orthorhombic CuAlSn2O6 in No. 25 by DFT (PBEsol) => crystal density 6.061 g/cm^3, average nearest-neighbor distance ⟨dNN⟩ 2.010 Å, cell parameter a 3.054 Å, cell length b 7.704 Å, lattice constant c 4.937 Å, average Al-site bond length (8 nearest neighbors) 2.221 Å
cubic lithium arsenide in No. 225 by DFT (PBE) => crystal density 2.760 g/cm^3, average nearest-neighbor distance ⟨dNN⟩ 2.655 Å, cell parameter a 6.131 Å, average As-site bond length (8 nearest neighbors) 2.655 Å; vs experiment: a = 6.214 Å (powder X-ray diffraction); Li3As (Na3As type, P63/mmc): density 2.45 g/cm³ (X-ray density)
tetragonal PtPb3Se3Te in No. 123 by DFT (PBEsol) => crystal density 9.379 g/cm^3, average nearest-neighbor distance ⟨dNN⟩ 2.921 Å, cell parameter a 5.983 Å, lattice constant c 5.842 Å, average Pb-site bond length (6 nearest neighbors) 2.968 Å
orthorhombic KAuZrS3 in No. 63 by DFT (PBE) => crystal density 4.957 g/cm^3, average nearest-neighbor distance ⟨dNN⟩ 2.615 Å, cell parameter a 3.847 Å, cell length b 14.69 Å, lattice constant c 10.04 Å, average Au-site bond length (4 nearest neighbors) 2.517 Å
rhombohedral SrFe2TiO6 in No. 155 by DFT (PBEsol) => crystal density 5.461 g/cm^3, average nearest-neighbor distance ⟨dNN⟩ 1.920 Å, cell parameter a 5.266 Å, lattice constant c 13.04 Å, average Fe-site bond length (6 nearest neighbors) 1.951 Å
rhombohedral InBGaAl2N5 in No. 160 by DFT (PBEsol) => crystal density 4.959 g/cm^3, average nearest-neighbor distance ⟨dNN⟩ 1.820 Å, cell parameter a 3.102 Å, lattice constant c 38.50 Å, mean radius of the first coordination shell around the nitrogen site 1.915 Å
ThS in Fm-3m by r2SCAN meta-GGA => crystal density 9.361 g/cm^3, average nearest-neighbor distance ⟨dNN⟩ 2.861 Å, cell parameter a 5.723 Å, average S-site bond length (6 nearest neighbors) 2.861 Å; vs experiment: density 9.57 g/cm³ (cubic, theoretical density), a = 5.683 Å (NaCl type, single crystal, X-ray diffraction)
monoclinic Ta2NbC3 in No. 15 by DFT (PBE) => crystal density 12.11 g/cm^3, average nearest-neighbor distance ⟨dNN⟩ 2.231 Å, cell parameter a 5.483 Å, cell length b 9.496 Å, lattice constant c 5.483 Å, cell angle beta (conventional cell) 109.4 °
tetragonal cesium azide in No. 123 by DFT (PBEsol) => crystal density 3.297 g/cm^3, average nearest-neighbor distance ⟨dNN⟩ 1.699 Å, cell parameter a 3.947 Å, lattice constant c 5.657 Å, average Cs-site bond length (8 nearest neighbors) 3.238 Å; vs experiment: CsN3 (I4/mcm): density 3.5 g/cm³ (approximate)
YSc2Al3N6 in Cm by DFT (PBEsol) => crystal density 3.694 g/cm^3, average nearest-neighbor distance ⟨dNN⟩ 1.958 Å, cell parameter a 5.700 Å, cell length b 9.889 Å, lattice constant c 5.800 Å, cell angle beta (conventional cell) 109.0 °
monoclinic SiSn in No. 8 by DFT (PBEsol) => crystal density 4.559 g/cm^3, average nearest-neighbor distance ⟨dNN⟩ 2.480 Å, cell parameter a 14.04 Å, cell length b 4.214 Å, lattice constant c 7.337 Å, cell angle beta (conventional cell) 99.85 °
Sc2ZnSnO6 in P-6m2 by DFT (PBEsol) => crystal density 5.101 g/cm^3, average nearest-neighbor distance ⟨dNN⟩ 2.014 Å, cell parameter a 3.490 Å, lattice constant c 11.42 Å, average Zn-site bond length (3 nearest neighbors) 2.015 Å
hexagonal Ti4AlC2Sn in No. 187 by DFT (PBEsol) => crystal density 5.321 g/cm^3, average nearest-neighbor distance ⟨dNN⟩ 2.305 Å, cell parameter a 3.090 Å, lattice constant c 13.63 Å, average Sn-site bond length (12 nearest neighbors) 3.012 Å
orthorhombic AlB5Sb6 in No. 38 by PBE+D3(BJ) => crystal density 4.894 g/cm^3, average nearest-neighbor distance ⟨dNN⟩ 2.185 Å, cell parameter a 7.175 Å, cell length b 3.808 Å, lattice constant c 20.16 Å, mean radius of the first coordination shell around the antimony site 2.180 Å
spinel cadmium aluminate, [001] axis strained uniaxially by +1.6% by DFT (PBEsol) => crystal density 5.159 g/cm^3, average nearest-neighbor distance ⟨dNN⟩ 1.964 Å, minimum distance from O to its nearest neighbors 1.939 Å, distance from oxygen to the furthest atom in its first coordination sphere 2.114 Å, ⟨ε⊥⟩ -0.634 %
rhombohedral ZrNbC2 in No. 166 by r2SCAN meta-GGA => crystal density 7.155 g/cm^3, average nearest-neighbor distance ⟨dNN⟩ 2.277 Å, cell parameter a 3.240 Å, lattice constant c 15.94 Å, average Nb-site bond length (6 nearest neighbors) 2.259 Å
monoclinic ZrSnSe4 in No. 10 by PBE+D3(BJ) => crystal density 5.780 g/cm^3, average nearest-neighbor distance ⟨dNN⟩ 2.698 Å, cell parameter a 5.975 Å, cell length b 3.772 Å, lattice constant c 6.706 Å, cell angle beta (conventional cell) 92.15 °
cubic PtTl4 in No. 229 by r2SCAN meta-GGA => crystal density 11.53 g/cm^3, average nearest-neighbor distance ⟨dNN⟩ 2.872 Å, cell parameter a 6.632 Å, average Tl-site bond length (2 nearest neighbors) 2.872 Å
orthorhombic ZrTiSi2 in No. 65 by DFT (PBE) => crystal density 4.946 g/cm^3, average nearest-neighbor distance ⟨dNN⟩ 2.649 Å, cell parameter a 3.786 Å, cell length b 4.537 Å, lattice constant c 7.632 Å, average Zr-site bond length (12 nearest neighbors) 2.921 Å
orthorhombic GeSi3O8 in No. 44 by DFT (PBE) => crystal density 4.660 g/cm^3, average nearest-neighbor distance ⟨dNN⟩ 1.788 Å, cell parameter a 6.078 Å, cell length b 6.082 Å, lattice constant c 10.98 Å
WC in Fm-3m by DFT (PBEsol) => crystal density 15.81 g/cm^3, average nearest-neighbor distance ⟨dNN⟩ 2.175 Å, cell parameter a 4.350 Å, minimum W–neighbor distance d_min 2.175 Å; vs experiment: a = 4.266 Å (γ, cubic B1); WC (P-6m2): density 15.7 g/cm³ (pore-free)
cubic cesium lead bromide in No. 221, [110] axis strained uniaxially by +1.5% by r2SCAN meta-GGA => crystal density 4.592 g/cm^3, average nearest-neighbor distance ⟨dNN⟩ 3.206 Å, minimum distance from Br to its nearest neighbors 2.965 Å, distance from bromine to the furthest atom in its first coordination sphere 2.974 Å, ⟨ε⊥⟩ -0.545 %; vs experiment: unstrained CsPbBr3 (orthorhombic, Pnma): density 4.87 g/cm³ (300 K)
hexagonal yttrium nitride in No. 187 by DFT (PBE) => crystal density 5.744 g/cm^3, average nearest-neighbor distance ⟨dNN⟩ 2.466 Å, cell parameter a 3.355 Å, lattice constant c 3.053 Å, minimum Y–neighbor distance d_min 2.466 Å; vs experiment: YN (phase not stated): density 5.9 g/cm³ (theoretical density, cubic)
monoclinic Nb2PtNiSi2 in No. 11 by DFT (PBEsol) => crystal density 9.743 g/cm^3, average nearest-neighbor distance ⟨dNN⟩ 2.411 Å, cell parameter a 6.301 Å, cell length b 3.737 Å, lattice constant c 7.179 Å, cell angle beta (conventional cell) 91.71 °
orthorhombic Sn2SSe in No. 25 by DFT (PBE) => crystal density 5.380 g/cm^3, average nearest-neighbor distance ⟨dNN⟩ 2.855 Å, cell parameter a 4.195 Å, cell length b 5.971 Å, lattice constant c 4.294 Å, average Sn-site bond length (6 nearest neighbors) 3.002 Å
orthorhombic Al3Co in No. 44 by DFT (PBEsol) => crystal density 4.272 g/cm^3, average nearest-neighbor distance ⟨dNN⟩ 2.450 Å, cell parameter a 2.848 Å, cell length b 8.264 Å, lattice constant c 4.620 Å, average Al-site bond length (12 nearest neighbors) 2.711 Å
orthorhombic ScTiCu2 in No. 25 by DFT (PBEsol) => crystal density 6.047 g/cm^3, average nearest-neighbor distance ⟨dNN⟩ 2.617 Å, cell parameter a 2.995 Å, cell length b 4.317 Å, lattice constant c 4.671 Å, average Ti-site bond length (7 nearest neighbors) 2.682 Å
trigonal Cu2AlGaO4 in No. 149 by DFT (PBEsol) => crystal density 5.746 g/cm^3, average nearest-neighbor distance ⟨dNN⟩ 1.873 Å, cell parameter a 5.038 Å, lattice constant c 11.35 Å
rhombohedral MgZn4Te5 in No. 160 by DFT (PBEsol) => crystal density 5.303 g/cm^3, average nearest-neighbor distance ⟨dNN⟩ 2.639 Å, cell parameter a 4.332 Å, lattice constant c 53.40 Å, average Te-site bond length (4 nearest neighbors) 2.660 Å
LaInO3 in P3m1 by DFT (PBEsol) => crystal density 7.034 g/cm^3, average nearest-neighbor distance ⟨dNN⟩ 2.256 Å, cell parameter a 3.736 Å, lattice constant c 5.892 Å, average In-site bond length (4 nearest neighbors) 2.163 Å
6H-zinc sulfide, initial structure: P63mc, variant 2 by DFT (PBE) => crystal density 4.008 g/cm^3, average nearest-neighbor distance ⟨dNN⟩ 2.357 Å, cell parameter a 3.849 Å, lattice constant c 18.88 Å, minimum Zn–neighbor distance d_min 2.357 Å; vs experiment: density 4.099 g/cm³ (6H), a = 3.82, c = 18.71 Å (6H)
HfZr3Se8 in Pmmm by DFT (PBE) => crystal density 6.347 g/cm^3, average nearest-neighbor distance ⟨dNN⟩ 2.789 Å, cell parameter a 4.938 Å, cell length b 6.653 Å, lattice constant c 8.631 Å, average Se-site bond length (4 nearest neighbors) 2.855 Å